DFT results

Q: What does r2SCAN+U give for VZr15O32 [P1]?
A: The enthalpy of formation is -3.7 eV/atom.

Task: estimate the r2SCAN+rVV10 result for In3AuZr4 [P4/mmm].
Answer: enthalpy of formation -0.5 eV/atom

Task: estimate the r²SCAN result for YPd [Cmcm].
Answer: enthalpy of formation -0.9 eV/atom
In experiments on YPd (phase not stated), the formation enthalpy is -190 kJ/mol (298 K, high temperature calorimetry).

Task: estimate the r²SCAN result for In3Mg2Y [Pmmm].
Answer: enthalpy of formation -0.3 eV/atom

Task: estimate the r²SCAN result for ScAuO2 [R-3m].
Answer: enthalpy of formation -2.4 eV/atom

Q: What does r²SCAN give for RuScB2 [Pnma]?
A: The enthalpy of formation is -0.8 eV/atom.

Task: estimate the r²SCAN result for Y4Si3Se [I4/mmm].
Answer: enthalpy of formation -1.0 eV/atom

Task: estimate the r2SCAN+D4 result for LaZrPt [P4/nmm].
Answer: enthalpy of formation -0.9 eV/atom

Task: estimate the r2SCAN+rVV10 result for epsilon-V4Ag2O11.
Answer: enthalpy of formation -2.1 eV/atom

Task: estimate the HSE result for β-SrCN2 [R-3m].
Answer: enthalpy of formation -0.9 eV/atom
As measured, SrCN2 (phase not stated) has a formation enthalpy of -72.5 kcal/mol (298 K).

Q: What does r2SCAN+rVV10 give for Mg2Rb2Te3 [C2/c]?
A: The enthalpy of formation is -1.2 eV/atom.

Task: estimate the r²SCAN result for CoLa2Sb4 [P-4m2].
Answer: enthalpy of formation -0.9 eV/atom

Task: estimate the r²SCAN result for Nd(HCO2)(SO4)·H2O [P41].
Answer: enthalpy of formation -1.8 eV/atom

Task: estimate the r²SCAN result for XA-type AlFeCo2.
Answer: enthalpy of formation -0.2 eV/atom
Measurements on AlFeCo2 (alloy, Pm-3m) find a formation enthalpy of -90 kJ/mol (298 K, high-temperature direct synthesis calorimetry).

Task: estimate the r²SCAN result for ordered CdSn0.5Ge0.5P2 [I-4].
Answer: enthalpy of formation -0.2 eV/atom

Task: estimate the HSE result for BaSr2Nb2O8 [R-3m].
Answer: enthalpy of formation -3.0 eV/atom